Computed values

## Hf1 O2, (001) film, roughly 8 Å in thickness, outermost Hf sites occupied by Ge
HSE06@PBE results
electron affinity: 3.99 eV

## Hf1 Se8 Sn3 in P2/m, No. 10, sheet, 1 monolayer
LDA results
work function: 6.03 eV

## Fe1 Se1, sheet
PBE results
work function: 4.40 eV

## TaN in P-3m1, neutral O interstitial, 36-atom cell, N-rich
r2SCAN results
formation energy: 1.14 eV

## NiCuAl3 in P-3m1, (11-20) surface, 6.1 Å film
LDA results
remark: doubtful
density of states within about 0.2 eV of the Fermi level: 0.465 states/eV per atom

## LiNbO3-type LiTaO3
TPSS results
calculated band gap: 3.94 eV
experiment: band gap = 4.8 eV (powder, UV-vis diffuse reflectance)

## ordered GeSe0.5Te0.5 in P2_1/m, No. 11, sheet, 1 monolayer
rev-vdW-DF2 results
cleavage energy: 0.42 J/m²

## hcp Ag in P63/mmc, (0001) surface, 7.1 Å film
r2SCAN results
remark: doubtful
density of states within about 0.2 eV of the Fermi level: 0.282 states/eV per atom

## B1 Sb1 in F-43m, No. 216
r2SCAN results
lattice constant a: 5.257 Å

## hexagonal CsMgCl3 in P63/mmc, Rb substituting for Cs, 1 in 6
PBEsol results
remark: doubtful: it includes the strain energy of another functional's geometry
substitution energy: 0.22 eV

## Bi1 Cu1 in P6_3/mmc, No. 194, (11-20)-oriented surface, 8.7 Å slab
PBE+D3 results
surface energy: 0.90 J/m²

## rock salt ZrN, (001)-oriented surface, 11.5 Å slab
PBE results
work function: 2.35 eV
experiment: ZrN (Fm-3m): work function = 3.9 eV

## Ag4 Li1 Mg3 in Im-3m, No. 229, neutral magnesium monovacancy (VMg), relative to the pure elements, supercell of 32 atoms
PET-MAD-S 1.6 (machine-learned potential) results
formation energy: 1.57 eV

## Cl1 Cu1 in P4_2/ncm, No. 138, sheet, layer count 4
LDA results
calculated band gap: 2.12 eV
experiment: bulk Cl1 Cu1 (F-43m): band gap = 3.4 eV (0 K)

## Ag2 Li1 Na1 O2 in C2/c, No. 15, neutral silver-on-sodium antisite (AgNa), relative to the pure elements, supercell of 24 atoms
r2SCAN results
remark: doubtful: it includes the strain energy of another functional's geometry
formation energy: 1.70 eV

## N3 Nb2 in P-3m1, No. 164
PET-MAD-S 1.6 (machine-learned potential) results
formation energy: -0.93 eV per atom

## C3 N1 Ti4 in R-3m, No. 166, (11-20)-oriented surface, 7.6 Å slab
PBEsol results
surface energy: 3.74 J/m²

## BaPbSSe in R3m
WC results
hole mass (harmonic mean over directions): 0.406 m_e

## N3 Ti2 Zr1 in Immm, No. 71
MACE-MPA-0 (machine-learned potential) results
formation energy: -1.71 eV per atom

## C14 Mg2Y in P6_3/mmc, No. 194, neutral magnesium-on-yttrium antisite (MgY), 36-site supercell, μ_Y at the Y-rich limit
PBE results
remark: doubtful: it includes the strain energy of another functional's geometry
formation energy: 0.34 eV

## Fe2 Mn1 Ni3 in P2/m, No. 10, (001)-oriented surface, 6.1 Å slab
PBEsol results
density of states within about 0.2 eV of the Fermi level: 1.081 states/eV per atom
spin polarisation near the Fermi level: -37.68 %
largest spin moment on one atom: 2.866 μB

## Ag1 Au1 Cu1 Sn1 in P3m1, No. 156
r2SCAN results
density of states within about 0.2 eV of the Fermi level: 0.364 states/eV per atom
mean Fermi velocity: 9.681 10⁵ m/s

## Cu2 Pt1 in Immm, No. 71, (001)-oriented surface, 11.9 Å slab
PBE results
surface energy: 1.40 J/m²

## BiSbTe3 in R3m, sheet, 1 layer
PBE+D3(BJ) results
mean electron effective mass: 0.10 electron masses